Task: estimate the r²SCAN+D3(BJ) result for rock-salt InN (Fm-3m).
Answer: atomic volume 12.5 A^3/atom
Experiment gives InN (P63mc) a volume of 15.39 Å³/atom (diffraction).